Ca2La4Pd3Pt3 (space group I4/mmm)
functional: HSEsol
calculated band gap: 0.0 eV

FeInF6 (space group R-3)
functional: GW (G₀W₀@HSE06)
remark: not the ground state
calculated band gap: 8.3 eV

ordered Zr₀.₅Ti₁.₅Ta (space group P4/mmm)
functional: HSE03
calculated band gap: 0.0 eV

W₃Zn₂CdGa₆ (space group Fmmm)
functional: HSE
calculated band gap: 0.0 eV

CdHg3Zn2Se6 (space group P3m1), on the lattice of CdHg3Zn2S6
functional: HSE
calculated band gap: 0.9 eV

YbNi₄Zn (space group F4̄3m)
functional: LDA
remark: 4f levels left out
calculated band gap: 0.0 eV

Pt3Cd (space group Pm-3m), on the lattice of Pt3In
functional: LDA
calculated band gap: 0.0 eV

TiSb₂O₆F₂ (space group P3̄)
functional: HSE06+D3
calculated band gap: 4.6 eV

La₂Ni₃Si (space group P6̄m2)
functional: HISS
calculated band gap: 0.0 eV

Zr₃ScCd₄ (space group I4mm)
functional: r²SCAN+SOC
calculated band gap: 0.0 eV

Na₃AuO (space group Pm3̄m), +3% biaxial (001) strain at constant perpendicular cell length
functional: HSE
calculated band gap: 1.8 eV

ZrNi₂Si₂ (space group I4/mmm), at a pressure of 7.5 GPa
functional: rSCAN
calculated band gap: 0.0 eV

GaS (space group R3̄m), +1.12% [11̄00]/[0001] shear strain
functional: LDA (VWN)
calculated band gap: 1.4 eV
measured: GaS (3-layer polytype, R-3m): band gap = 2.55 eV (film, room-temperature photoluminescence)

ordered BaMg₁.₅Zn₀.₅ (space group R3̄m)
functional: HSE
calculated band gap: 0.0 eV

ordered Sn₀.₅Ge₀.₅O₂ (space group Pnc2)
functional: N12-SX
calculated band gap: 3.6 eV

CaSnO3 (space group Cmcm)
functional: TPSSh
calculated band gap: 3.7 eV
measured: CaSnO3 (Pnma): optical gap = 4.44 eV (at an unstated temperature)